In the lab, MnTiO3 (R-3) shows an ordered moment of 4.55 μB (powder, for Mn, 4.2 K, neutron diffraction).
Q: What does SCAN give for pyrophanite (MnTiO3) (R-3)?
A: The hole effective mass (harmonic mean over directions) is 2.558 m0 and the maximum site-projected spin moment is 4.405 Bohr magnetons.

Q: What does GFN1-xTB (tight binding) give for monoclinic GeSi4C5 (Cm) (at a pressure of 12 GPa)?
A: The hole effective mass (harmonic mean over directions) is 0.708 m0.

Task: estimate the GFN1-xTB (tight binding) result for monoclinic Mo4SSe7 (Pm) (uniaxial strain ∥ [100]: +1.2%) (remark: doubtful: it relaxed to a cell whose proportions differ from the given one's by over 8%).
Answer: hole effective mass (harmonic mean over directions) 1.240 m0, E_strained − E_unstrained 1.057 meV atom⁻¹ and axial stress under uniaxial loading (tensile positive) 1.391 GPa

Q: What does DFT-PBEsol give for Mg2CdZn2O5 (R3m) (-1.5% uniaxial strain along [0001])?
A: The hole effective mass (harmonic mean over directions) is 0.697 m0, the E_strained − E_unstrained is 1.601 meV atom⁻¹ and the axial stress under uniaxial loading (tensile positive) is -2.535 GPa.

Q: What does DFT-PBE give for tetragonal Pb2ZrSnO6 (P4mm) (uniaxial strain ∥ [001]: -1.2%)?
A: The hole effective mass (harmonic mean over directions) is 0.684 m0.

Task: estimate the DFT (r2SCAN) result for orthorhombic SiO2 (silicon dioxide) (Imma) (biaxially strained by +1.6% in the (100) plane, cell otherwise fixed) (remark: doubtful).
Answer: hole effective mass (harmonic mean over directions) 1.992 m0

Task: estimate the DFT (LDA) result for rhombohedral Cd2Zn3S3Se2 (R3m) (biaxial ε∥ = +1.6%, (0001) plane).
Answer: hole effective mass (harmonic mean over directions) 0.282 m0, E_strained − E_unstrained 4.008 meV atom⁻¹ and mean biaxial stress (tension positive) 1.934 GPa

Task: estimate the rev-vdW-DF2 result for α-mercury(I) molybdate.
Answer: hole effective mass (harmonic mean over directions) 0.553 m0

Q: What does optB88-vdW give for ilmenite-type sodium bismuthate(V) (remark: doubtful)?
A: The hole effective mass (harmonic mean over directions) is 6.055 m0.

Task: estimate the DFT (r2SCAN) result for β-zinc pyrovanadate (uniaxial strain ∥ [100]: -3.6%, transverse dimensions constant).
Answer: hole effective mass (harmonic mean over directions) 2.558 m0, E_strained − E_unstrained 8.153 meV atom⁻¹ and axial stress under uniaxial loading (tensile positive) -6.333 GPa

Q: What does DFT-PBE give for BaSrZrTiO6 (Pmmm) (at 6 GPa)?
A: The hole effective mass (harmonic mean over directions) is 1.249 m0.

Q: What does DFT-PBE give for tetragonal Hf2ZrSnS8 (I-42m)?
A: The hole effective mass (harmonic mean over directions) is 0.605 m0.